DFT results

Rb2ZrCl2I4 (C2/m) / PBE0 / calculated max. energy gap near E_F: 3.655 eV / calculated HOMO-LUMO gap: 3.655 eV
calcium metavanadate (C2/m), substitutional iridium impurity at the vanadium site (Ir_{V}), 1/6 substitution / LAK / calculated max. energy gap near E_F: 1.550 eV / calculated HOMO-LUMO gap: 0.850 eV
GaAl3N4 (Cc), O substituting for N (site 4 of 4), 1 in 16 / r2SCAN meta-GGA / calculated max. energy gap near E_F: 3.221 eV / calculated HOMO-LUMO gap: 0.000 eV; vs observed: Al0.75Ga0.25N (alloy, wurtzite, P63mc): band gap 5.25 eV (film, 300 K, deep-UV photoluminescence)
Na2AgP (Cmcm), substitutional cadmium impurity at the sodium site (CdNa), 1/16 substitution / HSE06 hybrid DFT / calculated max. energy gap near E_F: 0.448 eV / calculated HOMO-LUMO gap: 0.000 eV
Cd3Zn3S4Te2 (P3m1), neutral antisite tellurium on the sulfur sublattice (TeS) (site 2 of 4), 36 atoms per supercell / HSE06 hybrid DFT / calculated max. energy gap near E_F: 1.385 eV / calculated HOMO-LUMO gap: 1.385 eV
cesium tetraiodomercurate (P2_1) / DFT-LDA / calculated max. energy gap near E_F: 1.957 eV / calculated HOMO-LUMO gap: 1.957 eV
Pb3SSeTe (P2_1/m) / r2SCAN meta-GGA / calculated max. energy gap near E_F: 1.139 eV / calculated HOMO-LUMO gap: 1.139 eV
monoclinic tungsten trioxide (P2_1/c), substitutional silicon impurity at the tungsten site (SiW) (site 2 of 2), 1/8 substitution / GW (G0W0 from r2SCAN) / calculated max. energy gap near E_F: 1.516 eV / calculated HOMO-LUMO gap: 1.516 eV; vs observed: WO3 (P21/c): band gap 2.7 eV (n-type)
rhombohedral bismuth ferrite (R3c), substitutional phosphorus impurity at the bismuth site (PBi), 1/8 substitution / HSE06 hybrid DFT / calculated max. energy gap near E_F: 3.032 eV / calculated HOMO-LUMO gap: 3.032 eV / M_tot per cell: 0.000 μ_B / maximum atom-resolved spin moment: 4.084 μ_B
BaBiO3 (R3), Se substituting for Bi (site 2 of 2), 1 in 8 / DFT-LDA / calculated max. energy gap near E_F: 1.331 eV
CaSn2S4 (Ama2), neutral missing sulfur atom (VS) (2-fold site), 28 atoms per supercell / r2SCAN meta-GGA / calculated max. energy gap near E_F: 1.554 eV / calculated HOMO-LUMO gap: 1.554 eV
FeSi-type RuGe / HSE06 hybrid DFT / calculated max. energy gap near E_F: 0.627 eV / calculated HOMO-LUMO gap: 0.627 eV; vs observed: band gap 0.15 eV (B20 cubic, ceramic, electrical resistivity)
Bi2OS2 (Cmme), substitutional antimony impurity at the sulfur site (SbS) (4-fold site), 1/12 substitution / DD-r2SCANH (remark: doubtful: a missing or small moment may come from starting with too little spin, or none) / calculated max. energy gap near E_F: 0.366 eV / calculated HOMO-LUMO gap: 0.000 eV / M_tot per cell: 0.000 μ_B / maximum atom-resolved spin moment: 0.000 μ_B; vs observed: Bi2OS2 (P4/nmm): optical gap 0.99 eV (from a Tauc plot that assumes a direct transition, at an unstated temperature, by diffuse reflectance, on a powder)
Pb7SSe2Te4 (P1), substitutional chlorine impurity at the tellurium site (ClTe) (site 4 of 4), 1/8 substitution / SG4 / calculated max. energy gap near E_F: 0.266 eV / calculated HOMO-LUMO gap: 0.000 eV
wolframite-type scandium tantalate, substitutional hafnium impurity at the tantalum site (HfTa), x_Hf = 25% / DSH / calculated max. energy gap near E_F: 5.248 eV / calculated HOMO-LUMO gap: 1.045 eV / M_tot per cell: 1 μ_B / maximum atom-resolved spin moment: 0.437 μ_B
ordered Cs0.5Rb0.5NaS (P4mm), substitutional lead impurity at the sodium site (PbNa), 1/8 substitution / HSE06 hybrid DFT / calculated max. energy gap near E_F: 1.470 eV / calculated HOMO-LUMO gap: 0.661 eV / M_tot per cell: 1 μ_B / maximum atom-resolved spin moment: 0.254 μ_B
Cd2HgS2Se (I-4m2), substitutional bromine impurity at the sulfur site (BrS), 1/10 substitution / TASK / calculated max. energy gap near E_F: 1.458 eV / calculated HOMO-LUMO gap: 0.000 eV
HgGaAlS3Se (P1), substitutional antimony impurity at the mercury site (SbHg), 1/5 substitution / DFT (PBEsol) / calculated max. energy gap near E_F: 1.051 eV / calculated HOMO-LUMO gap: 0.117 eV
ZnInAlTe4 (I-4), substitutional gallium impurity at the aluminum site (GaAl), 1/5 substitution / DFT (PBEsol) / calculated max. energy gap near E_F: 1.019 eV / calculated HOMO-LUMO gap: 1.019 eV
NaTl2MnCl6 (I4/m) / DFT (PBEsol) (remark: doubtful) / calculated max. energy gap near E_F: 0.494 eV
ordered In0.25Ga0.75P (Amm2), substitutional magnesium impurity at the indium site (MgIn), 1/4 substitution / HSE06 hybrid DFT / calculated max. energy gap near E_F: 1.790 eV / calculated HOMO-LUMO gap: 0.000 eV
Sc5In2AlN8 (C222) / evGW@r2SCAN / calculated max. energy gap near E_F: 1.957 eV / calculated HOMO-LUMO gap: 1.957 eV
SrCaAg2As2 (P-3m1), neutral As interstitial, 24-atom cell / r2SCAN+D4 / calculated max. energy gap near E_F: 0.222 eV / calculated HOMO-LUMO gap: 0.000 eV
SnPtO4 (I4_1md), substitutional sulfur impurity at the oxygen site (SO) (next to 1 Pt and 2 Sn), 1/16 substitution / evGW0@r2SCAN / calculated max. energy gap near E_F: 2.227 eV / calculated HOMO-LUMO gap: 2.227 eV